Computed values

LDA gives SnGe4Si7 (space group Cm) (remark: doubtful: the gap is so narrow that the bands may be crossed or inverted) a computed minimum direct band gap of 0.040 eV.
PBEsol predicts that VO2(B) (space group C2/m) (-2% uniaxial strain along [100]) has a magnetic moment per atom of 0.3 μ_B/atom.
HSE06@PBE predicts that ZnTe has a computed minimum direct band gap of 1.910 eV. As measured, it has a band gap of 2.25 eV (zinc blende).
rev-vdW-DF2 gives NbHfCN (space group R3m, #160) an electronic density of states near the Fermi level (within about 0.2 eV) of 0.323 states/eV per atom and a Fermi velocity averaged over the Fermi surface of 6.766 10⁵ m/s.
PBE predicts that TaFeBa2O6 (space group P4/mmm, #123) (magnetic moments reversed on every other (100) plane) has a cell volume per atom of 14 Å^3/atom.
PW91 gives cubic HfO2 (space group Fm-3m) (remark: doubtful: it includes the strain energy of another functional's geometry) a formation energy per atom of -3.4 eV per atom. Experiment gives HfO2 (phase not stated) a formation enthalpy of -271 kcal/mol, or -3.92 eV/atom (298 K).
WC predicts that Mo4Zr8CN3 (space group P-3m1, #164) (pressure: 4 GPa) has an electronic density of states near the Fermi level (within about 0.4 eV) of 0.930 states/eV per atom.
r2SCAN+rVV10 predicts that Sn4PbS5 (space group I4/mmm, #139) (remark: doubtful: it includes the strain energy of another functional's geometry) has a formation energy per atom of -0.5 eV per atom.
PBEsol gives Ni5Gd (space group P6/mmm, #191) (-1.5% axial strain in the [11-20] direction) a computed VBM–CBM gap of 0.0 eV.
PBEsol gives a 2D sheet of ordered W0.5Mo0.5Te2 a lattice constant a of 3.494 Å, a lattice constant b of 6.053 Å, a mean distance to the closest neighbouring atom of 2.708 Å, a thickness between the outermost atoms of 3.617 Å, a shortest Te nearest-neighbour distance of 2.707 Å and a maximum distance from Te to its first-shell neighbors of 2.713 Å.
GW (G0W0@LDA) gives rutile-type SiO2 a computed VBM–CBM gap of 7.7 eV. As measured, it has an optical gap of 8.75 eV (single crystal, 290 K, optical absorption threshold).
PET-OMAD-S (machine-learned potential) gives CdPbPSb (space group R3m) a min. optical phonon freq. at Γ (imag. as negative) of 23.77 cm⁻¹.